Compound	Symmetry	Case	Functional	Remark	Result	measured
LuSi2NbO8	I-4m2	-	PBEsol	-	hole mass (harmonic mean over directions) 2.332 m_e; shear modulus (Hill average) 103.1 GPa; Young's modulus (Hill average) 267.4 GPa; elastic constant C11 410.1 GPa; elastic constant C12 67.10 GPa	-
manganese disulfide (MnS₂)	Pa3̄, no. 205	FM	r2SCAN	doubtful: it includes the strain energy of another functional's geometry	formation energy -0.51 eV/atom	MnS2 (hauserite, Pa-3): formation enthalpy -223.8 kJ/mol (298.15 K)
ordered Si₀.₅Ge₀.₅	P3m1, no. 156	uniaxial strain ε = +1% along [0001]	PBE	-	volume 22.1 Å³/atom	-
La₂MoSbS₂	P4̄m2, no. 115	-	optB88-vdW	doubtful: it includes the strain energy of another functional's geometry	formation energy -1.22 eV/atom	-
Ga2Al2P3As	Amm2	-	SCAN	doubtful: the result may have an error that comes from the set-up or the analysis	mean electron effective mass 0.29 m_e	-
BaCuIrAs₂	I4̄m2, no. 119	-	PBE	-	volume 21.9 Å³/atom	-
ordered Sn₀.₁Si₀.₄Ge₀.₅	I4̄, no. 82	uniaxial strain ε = +0.8% along [001]	GLLB-SC	-	calculated band gap 0.88 eV	-
PdFe	R3̄m, no. 166	-	EAM (force field)	not the ground state	bulk modulus 157 GPa	-
RuNiAl₂	P4/mmm, no. 123	biaxial ε_∥ = +1%, (001) plane	PBEsol	-	volume 12.7 Å³/atom	-
TlI	Cmcm	-	r2SCAN+rVV10	-	bulk modulus 19 GPa	bulk modulus 17.1 GPa
Ag₂CuSn	Pm, no. 6	-	r2SCAN	doubtful: it includes the strain energy of another functional's geometry	formation energy 0.08 eV/atom	-
Y2ScGaN4	P4mm	on the lattice of Y2ScInN4	WC	-	mean electron effective mass 0.23 m_e	-
aluminium phosphide (AlP)	P6₃/mmc, no. 194	-	GFN1-xTB (tight binding)	-	energy relative to the zinc blende structure 219.3 meV/atom	-
B2 AlRu	-	at the lattice parameters of TiRu	r2SCAN+SOC	-	calculated band gap 0.00 eV	unstrained AlRu (Pm-3m): band gap 0 eV (metallic, no gap)
copper silver selenide (AgCuSe)	P4/nmm, no. 129	uniaxial strain ε = +1% along [110]	PBEsol	-	energy relative to the unstrained cell 0.123 meV/atom; uniaxial stress, positive in tension 0.242 GPa	-
RuRhCo	Imm2, no. 44	-	PBE	-	formation energy 0.09 eV/atom	-
ordered SrHf₀.₅Ti₀.₅O₃	Pmm2, no. 25	-	SevenNet-l3i5+D3(BJ) (machine-learned potential)	-	volume 13.1 Å³/atom	-
Ga₂Al₂As₃Bi	Pm, no. 6	uniaxial strain ε = -0.5% along [100]	PBE	-	volume 25.9 Å³/atom	-
TaMo₂N₃	P6̄m2, no. 187	uniaxial strain ε = +1% along [0001]	PBEsol	-	density of states within about 0.4 eV of the Fermi level 0.405 states/eV per atom; energy relative to the unstrained cell 2.288 meV/atom; uniaxial stress, positive in tension 6.926 GPa	-
LuTa₃O₉	P2₁/m, no. 11	-2.25% (100) biaxial strain, out-of-plane dimension fixed	LAK	-	calculated smallest direct gap 4.379 eV	-
Mn₃Ni₃SbP₂	P6̄, no. 174	-	MACE-MPA-0 (machine-learned potential)	-	formation energy -0.36 eV/atom	-
alpha-silicon nitride	P31c, no. 159	uniaxial strain ε = +0.8% along [112̄0]	PBE	-	energy relative to the unstrained cell 0.560 meV/atom; uniaxial stress, positive in tension 2.477 GPa	-
ordered Zr₀.₅Ti₀.₅O₂	Cmmm, no. 65	uniaxial strain ε = +3% along [001]	LDA	-	volume 11.4 Å³/atom	-
MnNi2Si	Fm-3m	-	WC	-	density of states within about 0.2 eV of the Fermi level 0.698 states/eV per atom; mean Fermi velocity 3.823 10⁵ m/s; spin polarisation near the Fermi level -30.14 %; largest spin moment on one atom 3.090 μB	-
GeIn₃SbSe₇	P3m1, no. 156	biaxial ε_∥ = -2.25%, (0001) plane	rVV10	doubtful: the gap is so narrow that the bands may be crossed or inverted	calculated smallest direct gap 0.598 eV	-
FeCl2	C2/m	-3% biaxial strain in the (001) plane	PBEsol	not the ground state	largest spin moment on one atom 3.331 μB	unstrained FeCl2 (hexagonal, R-3m): ordered moment 4.4 μB (for Fe, neutron diffraction)
La₆ZnSiC₂	P4/mmm, no. 123	-	SevenNet-l3i5 (machine-learned potential)	-	formation energy -0.26 eV/atom	-
ordered Sn₀.₃₇₅Si₀.₆₂₅	P4̄3m, no. 215	uniaxial strain ε = -1.2% along [111]	PBEsol	-	volume 24.8 Å³/atom	-
TiSiC₂	Pm, no. 6	Pm ordering, 67% unlike pairs	PBE0	doubtful: it includes the strain energy of another functional's geometry	energy relative to the R3m order 39.76 meV/atom	-
Ga₃NPAs	P3m1, no. 156	-	PBE	-	density of states within about 0.2 eV of the Fermi level 0.081 states/eV per atom	-
AlBN2	Pmm2	-	rev-vdW-DF2	-	volume 10.8 Å³/atom	-
ordered Hf₀.₂₅Zr₀.₇₅O₂	P4̄2m, no. 111	biaxial ε_∥ = -1%, (110) plane	PBEsol	-	lattice constant a 5.056 Å; lattice constant c 5.113 Å; density 7.371 g/cm³; mean distance to the nearest neighbour 2.065 Å; shortest distance from Hf to its first shell of neighbours 2.042 Å; longest distance from Hf to its first shell of neighbours 2.055 Å	-